Simulation summary

Within HSE06+D3(BJ), ordered Ta0.5Nb0.5PtS3Se (#8) (under biaxial strain of -1.5% in the (001) plane) is found to have a volume of 17.7 Å³ per atom.
Within HSE06 hybrid DFT, Li2NaS9 (#44) is found to have a volume of 21.1 Å³ per atom.
Within r2SCAN meta-GGA, Hf4ZnC2S (P-6m2) is found to have a volume of 15.6 Å³ per atom.
As measured, V (Im-3m) has a volume of 13.88 Å³/atom (diffraction). vanadium metal (#70) was studied in TM, where its volume equals 13.5 Å³ per atom.
Li2ZrY (#225) was studied in rev-vdW-DF2, where its volume equals 21.6 Å³ per atom.
Within rVV10, CaInSCl (R3m) is found to have a volume of 27.9 Å³ per atom.
CaHN (I4mm) was studied in r2SCAN meta-GGA, where its volume equals 11.7 Å³ per atom.
AgTiBr6 (#2) was studied in r2SCAN meta-GGA, where its volume equals 31.4 Å³ per atom.
ordered In0.4Ga0.6N (#119) was studied in r2SCAN meta-GGA, where its volume equals 12.9 Å³ per atom.
ScZrNi2 (P4/mmm) was studied in MACE-MPA-0 (machine-learned potential), where its volume equals 16.5 Å³ per atom.
Within Hartree-Fock, NbRhBa2O6 (#225) is found to have a volume of 13.5 Å³ per atom.
Within r2SCAN+rVV10, HfSnSe2Te2 (P3m1) is found to have a volume of 28.9 Å³ per atom.